First-principles data

CdO4Zn3 [Amm2, No. 38], (001) biaxial strain, ε = -0.5% / DFT-PBE / longest Zn–X distance (X = first-shell neighbor) 2.060 Å / εzz (z normal to the (001) plane) 0.761 %
zirconium nitride chloride, sheet / WC (remark: without LO-TO splitting) / highest phonon wavenumber at q = 0 (without LO–TO splitting) 654 cm⁻¹
GeSi7 [Pmm2, No. 25], +3% [100]/[010] shear strain / PET-OMAD-S (machine-learned potential) / frequency of the lowest Γ-point optical mode (negative values denote imaginary frequencies) 99.67 cm⁻¹
strontium gallium tantalate [Fm-3m, No. 225], (110) biaxial strain, ε = +1% / HSE06@PBE / calculated direct band gap 5.766 eV
PZT 50/50 [P4/mmm, No. 123] / DFT-r2SCAN (remark: doubtful) / mh* (harmonic average over directions) 0.484 m_0
Au2Co7Sn3 [P3m1, No. 156] / PET-OMat-S (machine-learned potential) / volume 15 Å³ per atom
C2Mo3 [P63/mmc, No. 194], with the lattice vectors of Ti3C2 / LAK / D(E) averaged from about 0.2 eV below to about 0.2 eV above EF 0.588 states/eV per atom
H4V2Zr [I41/a, No. 88], (110) biaxial strain, ε = +3.6% / DFT-PBE / calculated VBM–CBM gap 0.0 eV
FeNi2Pt [Pmmm, No. 47], (001) biaxial strain, ε = +1.6% / DFT-PBEsol / net magnetization 1.1 μB per atom
C2GeSi5 [Cm] / DFT-PBE (remark: without LO-TO splitting) / highest phonon wavenumber at q = 0 (without LO–TO splitting) 676 cm⁻¹
SiSn [C2/c, No. 15], (001) biaxial strain, ε = +1% / DFT-r2SCAN / calculated direct band gap 0.500 eV
CdCl6In2Mn [R3, No. 146] / DFT-PBE / CBM effective mass 1.44 m_0
BiSb3Se2Te4, sheet / DFT-r2SCAN / EA 4.3 eV
cubic Laves phase Pd2Sr / PET-MAD-S 1.6 (machine-learned potential) / longitudinal sound velocity vl (polycrystalline) 3.970 km/s / transverse sound velocity vt of the polycrystalline aggregate 1.885 km/s / elastic-constant Debye temperature TD 231.8 K
Al4As3In3Sb4 [R3m, No. 160], with the lattice vectors of In3Ga4As3Sb4 / DFT-PBE / average distance from each atom to its closest neighbor 2.631 Å / Al-site bond length averaged over the 4 nearest neighbours 2.653 Å
tin nitride [I-43d, No. 220] / DFT-PBE / bulk modulus B 70 GPa; vs measured: Sn3N4 (Fd-3m): bulk modulus = 158 GPa (powder, high-pressure X-ray diffraction in argon)
Al8CoNiRh2Ru4 [Cmmm, No. 65] / vdW-DF-C09 / D(E) averaged from about 0.4 eV below to about 0.4 eV above EF 0.444 states/eV per atom
BaBi6Sr [P4/mmm, No. 123], [100] axis strained uniaxially by -3% / PET-OMAD-S (machine-learned potential) / E_strained − E_unstrained 3.186 meV/atom / σ_uniaxial (tensile > 0) -1.051 GPa
AgHSSr [P4/nmm, No. 129], with the lattice vectors of SrAgSF / DFT-r2SCAN / CBM effective mass 0.30 m_0
AlKTe2 [I4/mcm, No. 140], (001) biaxial strain, ε = +1% / DFT-PBEsol / frequency of the lowest Γ-point optical mode (negative values denote imaginary frequencies) 57.77 cm⁻¹ / average ε∞ 6.536 / mean long-wavelength refractive index 2.557
CsCl-type MgPd [Pm-3m] / EAM (force field) / c11 93.07 GPa / c12 102.1 GPa / c44 72.29 GPa
AlLaO8Ta2 [C2, No. 5], (100) biaxial strain, ε = +2% / DFT-PBE / longest Ta–X distance (X = first-shell neighbor) 2.076 Å / εzz (z normal to the (100) plane) -0.838 %
As2Ga4PSb [P1, No. 1], P1 ordering, 80% unlike pairs / GFN1-xTB (tight binding) / volume 25 Å³ per atom
K3P [P63/mmc], +5.4% shear strain between [1-100] and [0001] / PBE+D3 (remark: doubtful: the gap is so narrow that the bands may be inverted) / mh* (harmonic average over directions) 1.625 m_0
zinc-blende AlP [F-43m], +1.6% uniaxial strain along [110], other dimensions held / GFN1-xTB (tight binding) / E_strained − E_unstrained 2.050 meV/atom / σ_uniaxial (tensile > 0) 1.871 GPa
GeSi2O6 [C2], -0.5% biaxial strain in the (001) plane / mBJ / CBM effective mass 0.63 m_0
TaW2N3 [P-6m2], +2% biaxial strain in the (0001) plane / PET-OMAD-S (machine-learned potential) / volume 11 Å³ per atom
Au2Sn [P63/mmc], on the lattice of Au2Ag / DFT-PBEsol / D(E) averaged from about 0.2 eV below to about 0.2 eV above EF 0.317 states/eV per atom
As2CaGa2 [R-3m, No. 166] / DFT-r2SCAN (remark: without LO-TO splitting) / highest phonon wavenumber at q = 0 (without LO–TO splitting) 286 cm⁻¹
CaF2-type cobalt disilicide, (001) biaxial strain, ε = +1% / GFN1-xTB (tight binding) (remark: without LO-TO splitting) / highest phonon wavenumber at q = 0 (without LO–TO splitting) 333 cm⁻¹
MoSe4W [P-6m2, No. 187] / rVV10 / calculated VBM–CBM gap 0.8 eV; vs measured: Mo0.5W0.5Se2 (monolayer, P63/mmc): optical gap = 1.57 eV (monolayer, 300 K, photoluminescence)
HfN3TiV [P-3m1, No. 164] / optB88-vdW (remark: doubtful: it includes the strain energy of another functional's geometry) / formation enthalpy -1.7 eV per atom